Calculated properties

At the M06-SX level, AlInB$_{8}$P$_{6}$Sb$_{4}$ (Pm) (+2% strain along the [010] axis, no transverse cell relaxation) shows a calculated band gap of 0.9 eV.
According to r²SCAN+rVV10, GeTe$_{5}$ (Cmcm) has a calculated band gap of 0.0 eV.
According to r²SCAN+SOC, TaW3S4Se4 (Imm2) has a calculated band gap of 0.0 eV.
At the PBEsol level, Ag$_{5}$CoSn$_{2}$ (R3m) shows a calculated band gap of 0.0 eV.
According to ωB97X, Cs$_{2}$TaOBr$_{5}$ (I4mm) (P = 4.5 GPa) has a calculated band gap of 7.5 eV.
At the DSH level, LaLiCdAs$_{2}$ (P3m1) (ε$_{biax}$ = -1.5% in the (0001) plane) shows a calculated band gap of 1.0 eV.
At the r2SCAN level, Sn$_{3}$Si$_{2}$ (R-3m) (P = 2 GPa) shows a calculated band gap of 0.0 eV.
According to HSE06, SnGe$_{4}$S$_{3}$Te$_{2}$ (R3m) has a calculated band gap of 0.6 eV.
At the SG4 level, B-type Sc$_{2}$O$_{3}$ shows a calculated band gap of 3.5 eV. In experiments on Sc2O3 (Ia-3), the band gap is 6.3 eV.
According to DSH, ZnSnCl$_{6}$ (R-3) (ε$_{biax}$ = -1.5% in the (0001) plane) has a calculated band gap of 4.1 eV.
At the rev-vdW-DF2 level, Zr$_{5}$S$_{2}$Se$_{4}$Te$_{4}$ (P3m1) (lattice parameters set to Pt$_{5}$S$_{2}$Se$_{4}$Te$_{4}$ values) shows a calculated band gap of 0.0 eV.
At the HSE06 level, PtAuNiGa (P4/nmm) shows a calculated band gap of 0.0 eV.